CaPdAuGa2, (100) film, about 8 Å thick (on the ordered crystal's own axes), with Cu for the outermost Au; PBEsol; near-Fermi-level density of states (DOS, window half-width ≈ 0.2 eV) 0.639 states/eV per atom
Ga7P3As4 [Imm2], neutral vacancy on the arsenic sublattice (V_As) (site 1 of 4), 28-atom cell, from the pure elements; r2SCAN; formation energy 3.5 eV
NiPd5 [P4/mmm]; EAM (force field); polycrystalline shear modulus in the Voigt-Reuss-Hill approximation 49.39 GPa; E_Hill 135.8 GPa; elastic constant C11 263.8 GPa; elastic constant C12 121.7 GPa; elastic constant C13 162.9 GPa; elastic constant C33 209.4 GPa
Ba2BiNbO6 [R3], neutral Nb interstitial, 30-atom cell; DD-RSH-CAM; computed widest band gap in the vicinity of the Fermi level 2.092 eV; computed E_LUMO − E_HOMO 0.000 eV [expt.: Ba2BiNbO6 (double perovskite, R-3): band gap 2.8 eV (film, 300 K, UV-vis-NIR absorption)]
VSiC2 [P3m1], neutral V interstitial, 48-atom cell; LDA; near-Fermi-level density of states (DOS, window half-width ≈ 0.4 eV) 0.467 states/eV per atom
ZnSrAsF, (100) film, about 8 Å thick, with Sb for the outermost As; PBEsol; ionization energy 3.3 eV
Ru4GeSi3 [P4/mmm], (110) face, 6.2 Å film; HSE06; near-Fermi-level density of states (DOS, window half-width ≈ 0.2 eV) 0.373 states/eV per atom
Mo3S5Te, iodine-on-sulfur substitution (I_S) (site 3 of 5) in a sheet, 1 in 15; HSEsol; computed widest band gap in the vicinity of the Fermi level 0.788 eV; net μ_spin per cell 1 μB; max. atomic spin moment m_s 0.586 μB